* orthorhombic Sn5Ge2Si3 (Imm2), under biaxial strain of -0.8% in the (100) plane: HISS average volume per atom 26.8 Å^3/atom
* NbTi3Sb2P2 (P3m1), +3% uniaxial strain along [0001]: DFT-HSE06 average volume per atom 18.0 Å^3/atom
* tetragonal HfTiTaN3 (I4mm): MACE-MPA-0 (machine-learned potential) average volume per atom 10.9 Å^3/atom
* monoclinic InBr2I (C2/m): rVV10 average volume per atom 35.9 Å^3/atom
* Ag2HgSnSe3S (Cm): DFT-r2SCAN average volume per atom 27.2 Å^3/atom
* CdAl4P4Te (R3m): DFT-PBEsol average volume per atom 22.6 Å^3/atom
* SnSiGe2 (P-4m2): HISS average volume per atom 24.3 Å^3/atom
* chalcopyrite copper gallium disulfide (I-42d), -3% uniaxial deformation along [110]: DFT-HSE06 average volume per atom 18.7 Å^3/atom; vs experiment: unstrained CuGaS2 (I-42d): volume = 18.72 Å³/atom (diffraction)
* tetragonal HfTiZn2 (P4mm): DFT-PBEsol average volume per atom 16.4 Å^3/atom
* Ni2Ga (I4/mcm), at 8 GPa: r2SCAN+SOC average volume per atom 11.5 Å^3/atom
* tetragonal trinickel aluminide (Ni3Al) (I4/mmm): DFT-PBEsol average volume per atom 10.9 Å^3/atom
* rhombohedral Mg4ZnSe5 (R3m), at 3 GPa: mBEEF (remark: doubtful: the cell isn't fully relaxed) average volume per atom 24.3 Å^3/atom
* tetragonal AgScSnO4 (I-4): DFT-PBEsol average volume per atom 17.5 Å^3/atom
* BeMgSn2As4 (I-4): PET-OMat-S+D3(BJ) (machine-learned potential) average volume per atom 24.5 Å^3/atom
* PdAu2Sn4 (R-3m), +1% uniaxial strain along [0001]: DFT-r2SCAN average volume per atom 23.1 Å^3/atom
* rhombohedral Ca2Rh3As (R-3m), under biaxial strain of -1% in the (0001) plane: HSE12s average volume per atom 17.1 Å^3/atom